Calculated properties

| Crystal | Space group | Case | Theory | Remark | Result | expt. |
|---|---|---|---|---|---|---|
| oxygen vacancy (V_O) in the vicinity of the HfSiO4/Si(001) interface | - | 2.7 Å into the amorphous HfSiO4 from interface 1, the upper (001) face of Si against HfSiO4, total charge 0, reaction: the O vacancy + H2 → 2 H on its cations | r2SCAN meta-GGA | one path at one site in one model; the end differs between HSE06 and r2SCAN; not checked against measurements | energy of the reaction-path end point relative to the neutral site and H2 at infinite separation -0.36 eV | - |
| zirconium-doped, cation-deficient AlN, hexagonal BN-like polymorph with planarity enforced, 6.25% dopant and 2.08% compensating vacancies on cation sites | - | εxx = εyy = -1% referred to the wurtzite phase's (0001) plane, one SQS realization, Al44Zr3N48 | r2SCAN+rVV10 | - | average effective coordination number of Al 3.4; average bond length of Al 1.813 Å; average effective coordination number of Zr 4.1; average bond length of Zr 2.012 Å; average effective coordination number of N 3.3; average bond length of N 1.821 Å | - |
| bixbyite-phase Y2O3(111) after hydroxylation, with 3.1 OH/nm² in bridging positions | - | O atom (in C5HF6O2; bonded to C, and to Y of the surface; one of 2 alike) of reacted hexafluoroacetylacetone (enol) (split into C5HF6O2 (on Y) and H (on O)), areal coverage of 0.52 per square nanometer | r2SCAN on r2SCAN+rVV10 geometries | other products may be lower; less sure, as electrons probably drifted into a level that the hole pulls down | Bader atomic charge q(O) in the core-hole final state, hole charge counted -0.73 e; extra electrons in the adsorbate's Bader volumes with the core hole relative to the ground state (overestimate of charge transfer) 0.18 | - |
| hydroxylated anatase TiO2(001), OH_t density = 4.7 nm⁻² (t = terminal) | - | reaction O-H* + AlCl3 → O-AlCl2* + HCl (first ligand exchange), 1.28 nm² surface cell | transition-state theory on r2SCAN+rVV10 | this method missed its lab check on barriers | log10 of the rate constant in s⁻¹ from the adsorbed state at 100 °C 2.9; log10 of the rate constant in s⁻¹ from the adsorbed state at 200 °C 4.9; log10 of the rate constant in s⁻¹ from the adsorbed state at 300 °C 6.2; log10 of the rate constant in s⁻¹ from the adsorbed state at 400 °C 7.1 | - |
| amorphous In-Zn oxide (In:Zn = 2:1) | - | O atom (bonded to 1 In and 3 Zn at 1.94 to 2.23 Å), defect-free, quenched sample 6 | r2SCAN with semicore states | such values missed their lab check; a learned potential made the glass | ¹⁷O quadrupole coupling constant (C_Q) -2.23 MHz | - |
| Pt_3 on clean RuAl(110) | - | lowest-energy 2D structure, lying flat | DFT (PBEsol) | - | d_min(Pt-Pt) in the cluster 2.60 Å; shortest distance to a surface Al atom 2.41 Å; net Bader charge of the cluster -2.60 e; total Hirshfeld spin moment of the cluster 0.0 μB; metal–support adhesion energy of the whole cluster, with the free cluster held in its adsorbed shape (positive if bound) 12.38 eV | - |
| Os2Al3 | I4/mmm | interstitial N next to a vacancy of Al, vacancy on the 2a Al site | RPBE + defect scattering theory | not checked against measurements; spin-orbit coupling would change it; only metastable, as the same atoms are lower as a pair | direction-averaged residual resistivity per atomic percent in the dilute limit 77.6 μΩ cm per at.% | - |
| individual Ga adatom on the (2×1) reconstruction of Si(100) with all dimer atoms singly Cl-terminated | - | - | transition-state theory on HSE06//r2SCAN+rVV10 with r2SCAN+rVV10's prefactor | the same calculation in r2SCAN+rVV10 missed its lab check on barriers; may depend on the cell and k-mesh | site-to-site jump frequency per path along the easiest direction at 25 °C 5.4e+07 s⁻¹; site-to-site jump frequency per path along the easiest direction at 100 °C 3.8e+08 s⁻¹; site-to-site jump frequency per path along the easiest direction at 250 °C 3.6e+09 s⁻¹; site-to-site jump frequency per path along the easiest direction at 400 °C 1.2e+10 s⁻¹ | - |
| TaIr | Pmma | - | r2SCAN meta-GGA | the lattice has imaginary phonons at 295 K in one or more functionals | lattice parameter a 13.781 Å; unit-cell edge length b 2.8606 Å; lattice parameter c 4.8286 Å | a = 13.661, b = 2.83, c = 4.803 Å (diffraction, on the paper's own axes) |
| a-GaZnO (Ga:Zn = 1:5) | - | Zn atom (with a share of the trapped electrons; neighbours O at 1.89 and 2.11 Å; nearest metal Zn at 2.40 Å; 4.18 Å from the defect) at interstitial H (charge -1; as a hydroxyl; nearest metals Zn at 2.3 Å, Zn at 2.3 Å, Ga at 2.4 Å, Zn at 2.4 Å and Zn at 2.6 Å) | HSE06 on r2SCAN geometries | such values missed their lab check; a learned potential made the glass; it may ionize in a larger cell; metals trap two of the electrons, and in HSE06 such forms are almost never as stable as charge +1; the sign means little, as η is near 1 | nuclear quadrupole coupling constant C_Q of ⁶⁷Zn -44.4 MHz; EFG asymmetry parameter η 0.88 | - |
| fluorinated α-phase Al2O3(0001) with 15.3 F per square nanometre | - | ligand transfer F* + AlCl2(CH3) → Cl* + AlFCl(CH3), which hands Cl to a top Al atom (originally bonded to 3 O and 3 F), 1.37 nm² surface cell | ωB97M-V//r2SCAN+rVV10 | not checked against measurements; a surface atom is also pulled from its site; the product has a lower form | ΔE (separated reactants → separated products) 2.50 eV; energy of the desorbed gaseous product relative to its adsorbed state 1.79 eV | - |
| ordered Hf0.5Zr0.5O2 | Pc | hydrogen-tungsten pair (H_i–W_Hf), polar orthorhombic phase, Hf and Zr in alternate (001) planes, charge -1, spin 1, about C1 symmetry, nucleus: Hf with 7 O at 2.04 to 2.28 Å, 3.34 Å from the atom with the most spin | r2SCAN on HSE06 geometries | hardly checked against measurements for such a metal; the isotropic part lacks core polarization | ¹⁷⁷Hf isotropic hyperfine parameter a_iso 4.00 MHz; dipolar ¹⁷⁷Hf hyperfine coupling constant T (A∥ = a_iso + 2T) 0.27 MHz | - |
| wurtzite AlN | P63mc | Ca on Al's site next to Ca on Al's site, charge 0, spin 1, about C1 symmetry, nucleus: Al with 4 N at 1.86 to 1.90 Å, 3.81 Å from the atom with the most spin | HSE06 hybrid DFT | - | ²⁷Al nuclear quadrupole coupling constant (NQCC) 6.16 MHz; EFG asymmetry parameter η 0.81; Voronoi spin population of the atom -0.004 electrons; atomic s spin population ρs (PAW sphere) -0.003 electrons; p contribution to the site's PAW-sphere spin magnetisation -0.006 electrons; d contribution to the site's PAW-sphere spin magnetisation 0.003 electrons | - |
| polar orthorhombic Hf0.5Zr0.5O2 (Pca2₁) with N on 3.12% of anion sites, charge-compensated by vacancies on 1.56% of O sites | - | (111) epitaxial film, -2% biaxial strain, alloy modeled by one Hf16Zr16O61N2 SQS | r2SCAN+rVV10 | - | density ρ 8.385 g/cm³; ω_eff of the polar phonons 322 cm^-1 | - |
| the aqueous oxidation of the Si-Si bond of SiF3-SiH3 (a cluster model of silicon) by H2O2 with F⁻ | - | 3 further explicit waters, etchant at 1 mol/L, its parts already together, multistep oxidation | PBE0-D3(BJ)/SMD//B3LYP-D4 | this method missed its lab check | Gibbs free energy barrier at 25 °C (largest rise from the reactants or any preceding minimum) 52.3 kJ/mol; log₁₀(k_TST/s⁻¹) per bond (25 °C, [preassociated etchant] = 1 M) 3.6 | - |
| amorphous Al2O3 on amorphous InGa3Zn2O8 | - | O atom (bonded to 1 H at 0.97 Å, 1 Ga at 1.95 Å and 2 Zn at 2.02 to 2.10 Å; bonded to the added H; 2.4 Å into the amorphous InGa3Zn2O8 from the interface) at W on Ga's site with added H (charge +4; 2.5 Å into the amorphous InGa3Zn2O8 from the interface) in a stack | r2SCAN ΔSCF on HSE06 geometries | atoms' shifts narrowly missed their lab check; one small model of the interface; includes a wider rearrangement of the stack; an unsure alignment; a lower structure may be missing | core-level shift (CLS) of O 1s from its mean binding energy inside the pristine (defect-free) amorphous InGa3Zn2O8 2.90 eV | - |